Volume, by material and method

C9H6FeO8 (P-1)
- measured: 11.81 Å³/atom (100 K, diffraction)
- calculated, r2SCAN+D3(BJ): 11.46 Å³/atom
- calculated, r2SCAN+rVV10: 11.24 Å³/atom
- calculated, PET-MAD-S 1.6+D3(BJ) (machine-learned potential): 11.46 Å³/atom

SrZn2Sb2 (P-3m1)
- measured: 27.06 Å³/atom (diffraction)
- calculated, HSE06: 27.47 Å³/atom
- calculated, GGA-PBEsol: 26.46 Å³/atom
- calculated, AM05: 26.8 Å³/atom

RbNa5Be8O11 (P-1)
- measured: 10.89 Å³/atom (diffraction)
- calculated, r²SCAN: 10.74 Å³/atom

C4H9NO (P21/c)
- measured: 8.71 Å³/atom (150 K, diffraction)
- calculated, r2SCAN+rVV10: 7.92 Å³/atom

Li2Te2O5 (Pccn)
- measured: 14.24 Å³/atom (diffraction)
- calculated, r²SCAN: 14.42 Å³/atom

BaTaS3 (P63/mmc)
- measured: 23.31 Å³/atom (diffraction)
- calculated, LDA: 21.73 Å³/atom
- calculated, GGA-PBEsol: 22.44 Å³/atom
- calculated, r²SCAN: 23.67 Å³/atom

L21 LaCu2In
- measured: 20.04 Å³/atom (diffraction)
- calculated, LDA: 18.84 Å³/atom
- calculated, GGA-PBE: 20.56 Å³/atom
- calculated, GGA-PBEsol: 19.43 Å³/atom

NpO2(SeO3) (P21/m)
- measured: 15.07 Å³/atom (296 K, diffraction)
- calculated, r2SCAN+D3(BJ): 14.79 Å³/atom
- calculated, rVV10: 15.2 Å³/atom
- calculated, r2SCAN+rVV10: 14.61 Å³/atom

NaSbO3 (Pnma)
- measured: 11.21 Å³/atom (diffraction)
- calculated, r²SCAN: 12.57 Å³/atom

Na2Si2O5 (P21/c)
- measured: 13.64 Å³/atom (diffraction)
- measured: 12.80 Å³/atom (diffraction)
- measured: 13.09 Å³/atom (diffraction)
- calculated, r²SCAN: 12.95 Å³/atom

C6H8O4Zn (P2/c)
- measured: 9.40 Å³/atom (123 K, diffraction)
- calculated, r2SCAN+rVV10: 9.04 Å³/atom

Ba3Ho2P4S16 (Pbcn)
- measured: 24.58 Å³/atom (293 K, diffraction)
- calculated, HSE06: 25.47 Å³/atom
- calculated, r²SCAN: 25.23 Å³/atom
- calculated, PBE0: 25.4 Å³/atom

CsTiF4 (P4/nmm)
- measured: 16.91 Å³/atom (diffraction)
- calculated, r²SCAN: 17.15 Å³/atom
- calculated, r2SCAN+U: 17.24 Å³/atom

BaCo2(PO4)2 (P21/c)
- measured: 14.37 Å³/atom (298 K, diffraction)
- measured: 14.32 Å³/atom (293 K, diffraction)
- calculated, r2SCAN+U: 14.42 Å³/atom

Li4Be3(PO4)3Cl sodalite
- measured: 11.24 Å³/atom (298 K, diffraction)
- calculated, r²SCAN: 11.19 Å³/atom

Ba2US6 (P42/nmc)
- measured: 25.62 Å³/atom (100 K, diffraction)
- calculated, GGA-PBE: 26.24 Å³/atom
- calculated, r2SCAN+rVV10: 25.92 Å³/atom
- calculated, r²SCAN: 26.43 Å³/atom